{"formula": "CsCd4P3", "sg": "P4/mmm, No. 123", "case": "H_i^0 defect, periodic cell with 32 atoms", "xc": "HSE06", "calculated widest gap near the Fermi level [eV]": 1.147, "calculated gap between filled and empty levels [eV]": 0.000}
{"formula": "ilmenite-type nickel titanium trioxide", "xc": "r2SCAN", "volume [Å³/atom]": 10.0, "experiment": "volume = 10.11 Å³/atom (diffraction)"}
{"formula": "ZrNi5Al4", "sg": "P4/mmm, No. 123", "case": "(1 1 0) facet, 6.1 Å thick layer", "xc": "r2SCAN", "density of states within about 0.2 eV of the Fermi level [states/eV per atom]": 0.536}
{"formula": "Zr3Fe", "sg": "P4/mmm, No. 123", "case": "(1 1 0) facet, 6.8 Å thick layer", "xc": "r2SCAN", "density of states within about 0.2 eV of the Fermi level [states/eV per atom]": 0.878, "spin polarisation near the Fermi level [%]": -13.76}
{"formula": "ZrPtGe", "sg": "Pnma, No. 62", "case": "(0 0 1) facet, 15.3 Å thick layer", "xc": "LDA", "remark": "doubtful: it includes the strain energy of another functional's geometry", "surface energy [J/m2]": 2.57}
{"formula": "ordered AuBr0.5I0.5", "case": "Cl_I defect in a sheet, substitution level 1/9", "xc": "rMS-RPBEl", "remark": "doubtful", "electron affinity [eV]": 2.76}
{"formula": "CdPb3Ta4O14", "sg": "R-3m", "xc": "r2SCAN", "formation energy [eV/atom]": -2.53}
{"formula": "Ag4Pt5", "sg": "I4/mmm, No. 139", "xc": "r2SCAN", "density [g/cm³]": 16.18, "mean distance to the nearest neighbour [Å]": 2.764, "lattice constant a [Å]": 8.430, "lattice constant c [Å]": 4.065, "mean distance from Ag to its 12 nearest neighbours [Å]": 2.840}
{"formula": "ordered Rb0.5Na0.5HgBr3", "sg": "R-3, No. 148", "case": "(11-20) facet, 7.1 Å thick layer", "xc": "HSE12s+SOC", "remark": "doubtful: the cells may differ in a second way, such as a distortion that only some of them made, so their differences needn't come from the stated change", "calculated band gap [eV]": 3.81}
{"formula": "HfNbSn2S8", "sg": "P3m1, No. 156", "case": "Te_S defect (site 7 of 8), substitution level 1/24", "xc": "r2SCAN", "remark": "doubtful: it includes the strain energy of another functional's geometry", "substitution energy [eV]": 1.00}
{"formula": "Mg2GeSe4", "sg": "I-42m, No. 121", "xc": "HSE06", "formation energy [eV/atom]": -0.93}
{"formula": "Pd3Pt3Ge8", "sg": "P2/m", "xc": "PBEsol", "formation energy [eV/atom]": -0.37}
{"formula": "CoPt2Ni3", "sg": "P-3m1, No. 164", "case": "(10-10) facet, 4.6 Å thick layer", "xc": "r2SCAN+rVV10", "remark": "doubtful: it includes the strain energy of another functional's geometry", "surface energy [J/m2]": 2.38}
{"formula": "Ta3S5", "sg": "P1, No. 1", "case": "Cl_S defect (site 7 of 10), substitution level 1/20", "xc": "SOGGA", "substitution energy [eV]": 0.47}
{"formula": "V3Cr3Mn2", "sg": "Pmmm", "case": "Sn substituting for Cr (next to 2 Cr and 6 V), 1 in 12", "xc": "WC", "remark": "doubtful: it includes the strain energy of another functional's geometry", "substitution energy [eV]": 1.67}
{"formula": "ordered TaVGe0.5Si0.5", "sg": "P4mm, No. 99", "case": "In_Ge defect, substitution level 1/4", "xc": "HSE06", "density of states within about 0.4 eV of the Fermi level [states/eV per atom]": 0.360}
{"formula": "ordered GaP0.2As0.8", "sg": "I-4m2, No. 119", "xc": "SevenNet-l3i5 (machine-learned potential)", "volume [Å³/atom]": 23.1}
{"formula": "Mo2GaC MAX phase", "sg": "P63/mmc", "case": "(10-10) surface, 7.9 Å film", "xc": "r2SCAN", "mean distance to the nearest neighbour [Å]": 2.212, "distance between the film's outermost nuclei [Å]": 6.545, "shortest distance between two atoms [Å]": 2.043}
{"formula": "Ti2Sn", "sg": "I4/mmm, No. 139", "case": "(0 0 1) facet, 13.5 Å thick layer", "xc": "PBEsol", "work function [eV]": 3.69}
{"formula": "ordered Cd0.25Hg0.75S", "sg": "Pm-3m, No. 221", "xc": "RPA@r2SCAN", "formation energy [eV/atom]": -0.27}
{"formula": "BaFeSi3", "sg": "I4mm, No. 107", "case": "(1 0 0) facet, 8.5 Å thick layer", "xc": "HSE06", "calculated band gap [eV]": 0.00}
{"formula": "Cu2InAlS2Se2", "sg": "P1", "xc": "HSE06", "calculated widest gap near the Fermi level [eV]": 1.796, "calculated gap between filled and empty levels [eV]": 1.796}
{"formula": "protactinium(IV) chloride (PaCl4)", "sg": "I41/amd, No. 141", "case": "(0 0 1) facet, 5.6 Å thick layer", "xc": "HSE06", "magnetic moment [μB/atom]": 0.20}
{"formula": "cobalt(II) tellurite (CoTeO3)", "sg": "Pnma, No. 62", "case": "(0 0 1) facet, 7.9 Å thick layer", "xc": "HSE06", "remark": "not the ground state", "calculated band gap [eV]": 3.64}